## ordered Na₀.₅Li₁.₅ZnCl₄ in No. 166
r²SCAN+rVV10 results
remark: without LO-TO splitting
highest optical phonon frequency at Γ: 341 cm^-1

## LuNa₃F₆ in No. 206
DFT-r2SCAN results
remark: without LO-TO splitting
highest optical phonon frequency at Γ: 484 cm^-1

## P₂O₃ (phosphorus trioxide) in No. 43
DFT-HSE06 results
remark: without LO-TO splitting
highest optical phonon frequency at Γ: 1028 cm^-1

## ZrSr₂O₄ in No. 61
DFT-r2SCAN results
remark: without LO-TO splitting
highest optical phonon frequency at Γ: 781 cm^-1

## PbI₂ (lead iodide) in No. 12
r²SCAN+rVV10 results
remark: without LO-TO splitting
highest optical phonon frequency at Γ: 116 cm^-1
observed: PbI2 (layered hexagonal, P-3m1): highest zone-centre phonon = 94.1 cm⁻¹ (film, 300 K, Raman)

## Nb₂TiUO₁₀ in No. 70
DFT-r2SCAN results
remark: without LO-TO splitting
highest optical phonon frequency at Γ: 985 cm^-1

## CsAuSe3 in C2/c
r²SCAN+rVV10 results
remark: without LO-TO splitting
highest optical phonon frequency at Γ: 238 cm^-1
observed: highest zone-centre phonon = 243 cm⁻¹ (powder, far-IR absorption)

## YTeI in No. 59
r²SCAN+rVV10 results
remark: without LO-TO splitting
highest optical phonon frequency at Γ: 185 cm^-1

## GaTl₂RbF₆ in No. 225
DFT-r2SCAN results
remark: without LO-TO splitting
highest optical phonon frequency at Γ: 555 cm^-1

## celsian (barium aluminosilicate)
DFT-HSE06 results
remark: without LO-TO splitting
highest optical phonon frequency at Γ: 1106 cm^-1

## Nb₂Lu₄O₁₁ in No. 155
DFT-r2SCAN results
remark: without LO-TO splitting
highest optical phonon frequency at Γ: 903 cm^-1

## Y₂O₂S (yttrium oxysulfide) in No. 194
DFT-r2SCAN results
remark: without LO-TO splitting
highest optical phonon frequency at Γ: 565 cm^-1